Computed values

* In₂TiF₆ in P3̄m1, no. 164, +0.8% uniaxial strain parallel to [11̄00]: GGA-PBEsol calculated band-gap energy 2.5 eV
* In2Ga2AsSb3 in R-3m, -0.75% uniaxial strain along [0001]: r²SCAN calculated band-gap energy 0.0 eV
* Rb₂Zn₃Cd₅P₂As₄ in Fmm2, no. 42, at the lattice parameters of Cs₂Zn₃Cd₅P₂As₄: GGA-PBEsol calculated band-gap energy 0.2 eV
* Cu₂InSn in Pmc2₁, no. 26: MS1 calculated band-gap energy 0.0 eV
* tin dibromide in Pnma, no. 62, +3% uniaxial deformation along [001], cell otherwise fixed: MS1 calculated band-gap energy 2.7 eV [experiment: unstrained SnBr2 (Pnma): band gap 3.5 eV (single crystal, 300 K, optical absorption)]
* CsCrSb₂S₇ in C2, no. 5, spin spiral, turn angle 120°: HSE (remark: doubtful: the step to a band edge, which was taken from another method's bands, may not hold here) calculated band-gap energy 2.2 eV
* AgMnTiSe₄ in Imma, no. 74: HISS calculated band-gap energy 0.0 eV
* GaSH in Amm2, no. 38: HSEsol calculated band-gap energy 2.8 eV